Calculated properties

Within MACE-MPA-0 (machine-learned potential), monoclinic Fe5Co2 [C2/m, monoclinic] (+3% [010] uniaxial strain, lateral dimensions fixed) is found to have a strain energy E_s of 9.453 meV per atom and a uniaxial stress σ (positive in tension) of 8.290 GPa.
orthorhombic CuAlSTe [Pmm2, orthorhombic] was studied in r²SCAN, where its ΔE vs. I212121 order equals 11.02 meV per atom.
Within LDA, rhombohedral GaCoF6 [R-3, rhombohedral] (pressure: 5 GPa) is found to have an average DOS within approximately ±0.2 eV of the Fermi level of 0.881 states/eV per atom, a spin polarization P close to the Fermi level of -99.82 % and a highest spin moment of any atom of 3.035 μ_B.
Within HSE06, trigonal PbCd2SeTe2 [P3m1, trigonal] (pressure: 2 GPa) is found to have a computed band gap E_g of 1.07 eV.
Within r²SCAN, K3TeO4F [P-43m] is found to have a computed smallest valence-to-conduction band gap at the same k-point of 3.662 eV.
rhombohedral SrPdP2O6 [R3, rhombohedral] was studied in PBEsol, where its volume equals 16.1 Å³/atom.
Within HISS, PuIn2 [P6/mmm] (remark: not the ground state) is found to have a computed band gap E_g of 0.00 eV.
Within HSE06, Ba2ZnWO6 [Fm-3m] is found to have a ΔE_f of -2.53 eV atom⁻¹.
Within PBEsol, rhombohedral CsCrTe2 [R3m, rhombohedral] (pressure: 1.5 GPa) is found to have a dilatation ΔV/V of -3.713 %.
Pb3Cd2S5 [R3m] was studied in rev-vdW-DF2, where its volume equals 26.7 Å³/atom.
tetragonal RhNi2Cu2Al5 [P4mm, tetragonal] (+1% biaxial (001) strain at constant perpendicular cell length) was studied in AM05, where its average DOS within approximately ±0.2 eV of the Fermi level equals 0.364 states/eV per atom.
In experiments on Lu2V2O7 (Fd-3m) at ambient pressure, the ordered moment is 0.95 μB (powder, for V, 5 K, SQUID saturation moment per V). pyrochlore Lu2V2O7 [Fd-3m] (at 4 GPa) was studied in PBEsol, where its spin polarization P close to the Fermi level equals 97.57 % and its highest spin moment of any atom equals 0.996 μ_B.